DFT results

NbTi2SSe5 in P3m1, no. 156, (0001) in-plane biaxial strain of +1%
functional: rev-vdW-DF2
volume: 21.5 Å³/atom

Ti4Co3IrSb4 in P-43m
functional: r2SCAN
volume: 17.4 Å³/atom

In3GaS4Te2 in Cm
functional: PBEsol
volume: 28.4 Å³/atom

Ag2BaNb2O7 in I4/mmm, no. 139
functional: MACE-MPA-0 (machine-learned potential)
volume: 14.9 Å³/atom

Cs2TlScCl6 in P4/mmm, no. 123
functional: PET-OMAD-S (machine-learned potential)
volume: 32.2 Å³/atom

Pd2BiTe in P-6m2, no. 187, uniaxial strain ε = +2.4% along [1-100]
functional: r2SCAN
volume: 22.3 Å³/atom

Lu2Cr2C3 in C2/m, no. 12
functional: r2SCAN
volume: 12.7 Å³/atom

Ba2Rh2Zn in Immm, no. 71
functional: r2SCAN
volume: 24.7 Å³/atom

PtCo2CuRuAl5 in Cm, no. 8
functional: PBEsol
volume: 13.8 Å³/atom

L10 TiIr, uniaxial strain ε = -0.8% along [110]
functional: LDA
volume: 14.3 Å³/atom
experimental value: unstrained TiIr (P4/mmm): volume = 15.21 Å³/atom (diffraction)

MoNiAg2Al6 in Amm2, no. 38, at p = 6 GPa
functional: PET-MAD-S 1.6 (machine-learned potential)
volume: 14.4 Å³/atom

C4Br4S3 in P-1, no. 2
functional: rVV10
volume: 22.3 Å³/atom

InScPt2Ga2 in P-3m1, at 7.5 GPa
functional: MACE-MPA-0 (machine-learned potential)
volume: 16.5 Å³/atom

NaSn2As2 in R-3m, +0.75% uniaxial strain along [1-100]
functional: r2SCAN
remark: doubtful: this method may have relaxed the cell to another structure than the given one
volume: 25.9 Å³/atom
experimental value: unstrained NaSn2As2 (R-3m): volume = 25.55 Å³/atom (diffraction)

Ba3SrMg4 in P4/mmm, no. 123
functional: PBEsol
volume: 38.2 Å³/atom

Zn2SnAs3 in Cm, Imm2 order
functional: r2SCAN
volume: 24.1 Å³/atom